DFT results

| Crystal | Space group | Case | experiment | Method | Remark | Result |
|---|---|---|---|---|---|---|
| InAl2NAs2 | No. 156 | (0001) plane strained biaxially by -1.5% | - | r²SCAN | without LO-TO splitting | highest-frequency Γ mode without LO–TO splitting 696 cm-1 |
| Ti5VCN5 | No. 156 | - | - | vdW-DF2 | - | near-Fermi-level density of states (DOS, window half-width ≈ 0.4 eV) 0.531 states/eV per atom |
| BaSrAuZn intermetallic | No. 160 | - | - | vdW-DF-cx | - | near-Fermi-level density of states (DOS, window half-width ≈ 0.2 eV) 0.861 states/eV per atom; ⟨vF⟩ 3.662 10⁵ m/s |
| Pt3ZnGa2 intermetallic | No. 123 | - | - | PET-OMat-S (machine-learned potential) | - | K0 165 GPa |
| Mg2Cd4S3Se3 | No. 156 | (0001) plane strained biaxially by -1% | - | GGA-PBEsol | - | E_strained − E_unstrained 1.388 meV/atom; average of the two in-plane principal stresses (tension taken as positive) -0.866 GPa |
| TaNb2Mo3 intermetallic | No. 123 | - | - | TPSS | - | cell volume per atom 16.6 Å3/atom |
| sodium platinum telluride (NaPt2Te3) | No. 166 | - | - | vdW-DF2 | - | cell volume per atom 31.2 Å3/atom |
| Ga4AlP3As2 | No. 160 | +3% biaxial strain in (10-10), no Poisson relaxation | - | GGA-PBEsol | doubtful | static dielectric constant ε0 14.3 |
| Ta2ZrN3 | P63/mmc | - | - | HSE | - | calculated electronic band gap 0.00 eV |
| MoRuIrO6 | P3m1 | +0.5% biaxial strain in the (0001) plane | - | HSE12s | - | near-Fermi-level density of states (DOS, window half-width ≈ 0.2 eV) 0.167 states/eV per atom; spin polarisation near the Fermi level 29.31 %; largest on-site spin moment 1.404 μ_B; E_strained − E_unstrained 0.985 meV/atom; average of the two in-plane principal stresses (tension taken as positive) 3.364 GPa |
| TaVGa intermetallic | No. 74 | - | - | r2SCAN-L | - | calculated electronic band gap 0.00 eV |
| tantalum chromium ruthenium nitride (Ta4CrRu3N4) | No. 107 | - | - | mBEEF | - | formation energy -0.59 eV per atom |
| L12 Cu3Al | - | - | Cu3Al (bcc, Im-3m): Young's modulus = 81.4 GPa (polycrystal, 873 K) | PET-OMAD-S (machine-learned potential) | - | arithmetic mean of the Voigt and Reuss shear moduli 51.24 GPa; E_VRH 136.6 GPa; elastic stiffness constant C11 164.5 GPa; elastic stiffness constant C12 122.6 GPa; elastic stiffness constant C44 91.79 GPa; Poisson's ratio (Hill) 0.333 |
| MgPtPd2 intermetallic | No. 123 | - | - | HSE03 | - | near-Fermi-level density of states (DOS, window half-width ≈ 0.2 eV) 0.633 states/eV per atom |
| C | Fd-3m | -1.5% uniaxial strain along [110] | unstrained C (diamond, Fd-3m): density = 3.51 g/cm³ (298 K, type I) | r²SCAN | - | crystallographic density Dx 3.574 g cm⁻³; nearest-neighbor distance averaged over all atoms 1.529 Å; minimum first-shell coordination distance d_min of C 1.529 Å; first-shell C bond distance (max.) 1.543 Å; average lateral strain 0.090 % |
| Ta2VSi2Ge | Cmmm | - | - | HSE | - | cell volume per atom 15.0 Å3/atom |
| NiAgCu3 intermetallic | No. 160 | - | - | GGA-PBEsol | - | cell volume per atom 12.3 Å3/atom |
| barium nickel tin oxide (BaNi2Sn2O7) | No. 139 | - | - | GGA-PBEsol | not the ground state | formation energy -1.52 eV per atom |
| beryllium cadmium mercury telluride (BeCd2Hg3Te6) | No. 156 | - | - | GGA-PBEsol | - | cell volume per atom 32.3 Å3/atom |
| zirconium molybdenum oxide (ZrMo2O8) | No. 31 | - | - | r²SCAN | - | static dielectric constant ε0 11.8 |
| AgGa2AsSe2 | I-4m2 | - | - | LDA | - | K0 68 GPa |
| Al6GaSb3As4 | R3m | - | - | HSE | - | average electron effective mass 0.11 m_0 |
| Cs2FeGeTe4 | I-42m | - | - | r²SCAN | - | crystallographic density Dx 4.925 g cm⁻³; nearest-neighbor distance averaged over all atoms 2.896 Å; lattice constant a 9.140 Å; lattice constant c 7.302 Å; mean interatomic distance between cesium and its 10 nearest neighbouring atoms 3.878 Å |
| Rh5Pb3 intermetallic | No. 65 | - | - | GGA-PBEsol | - | K0 172 GPa |
| gallium aluminum nitride (Ga6AlN7) | No. 119 | - | - | PET-OMat-S (machine-learned potential) | - | cell volume per atom 11.6 Å3/atom |
| NbTa3CN3 | No. 156 | - | - | PET-OMat-S (machine-learned potential) | - | arithmetic mean of the Voigt and Reuss shear moduli 198.8 GPa; E_VRH 494.2 GPa; elastic stiffness constant C11 577.9 GPa; elastic stiffness constant C12 172.7 GPa; elastic stiffness constant C13 167.4 GPa; elastic stiffness constant C33 729.8 GPa |
| In4AlP4Sb | No. 44 | - | - | HSE | doubtful | hole effective mass (harmonic mean over directions) 0.202 m_0 |
| Ir3Ru intermetallic | No. 221 | - | - | r²SCAN | - | cell volume per atom 14.0 Å3/atom |
| tungsten tin oxide (WSnO4) | No. 52 | (100) plane strained biaxially by +2.25% | unstrained WSnO4 (Pnna): volume = 13.65 Å³/atom (diffraction) | PET-OMAD-S (machine-learned potential) | - | cell volume per atom 14.0 Å3/atom |
| PtAg intermetallic | No. 194 | - | - | GGA-PBEsol | - | basal-plane ρλ 7.320 10⁻¹⁶ Ω m²; ρλ along the c-axis 14.15 10⁻¹⁶ Ω m² |
| Rb2KInI2Br2 | No. 10 | - | - | PET-OMat-S (machine-learned potential) | - | cell volume per atom 44.9 Å3/atom |
| tantalum vanadium nitride (TaVN2) | No. 31 | - | - | GGA-PBEsol | - | cell volume per atom 11.6 Å3/atom |